Calculated properties

Calculations on α-cristobalite O2Si [P4_12_12, no. 92] with non-SCC DFTB (tight binding) yield a G_VRH of 43.00 GPa, a Young's modulus (Voigt–Reuss–Hill average) of 67.88 GPa, an elastic modulus C11 of 72.98 GPa, an elastic modulus C12 of 1.89 GPa, an elastic modulus C13 of -8.88 GPa and an elastic modulus C33 of 39.41 GPa. Experiment gives it a shear modulus of 39.1 GPa (α-cristobalite, 298 K, isotropic average), a Young's modulus of 65 GPa (low cristobalite, 296 K), a C11 of 59.4 GPa (single crystal, Brillouin scattering), a C12 of 3.8 GPa (Brillouin scattering), a C13 of -4.4 GPa (single crystal, Brillouin scattering) and a C33 of 42.4 GPa (Brillouin scattering).

With rev-vdW-DF2, we obtain for BiGa3Se2Te4 [R3m, no. 160] (lattice fixed to that of BiSb3Se2Te4) a density of states within about 0.2 eV of the Fermi energy of 0.351 states/eV per atom.

With DFT (PBE), we obtain for Al3GaSb4 [P-43m, no. 215] ((001)-plane biaxial strain: +2%) a cell volume per atom of 31.1 A^3/atom.

Calculations on PbPtBr6 [R-3m] with SevenNet-l3i5 (machine-learned potential) (remark: doubtful: it relaxed to a cell whose proportions differ from the given one's by over 8%; without LO-TO splitting) yield a highest phonon wavenumber at q = 0 (without LO–TO splitting) of 207 cm^-1.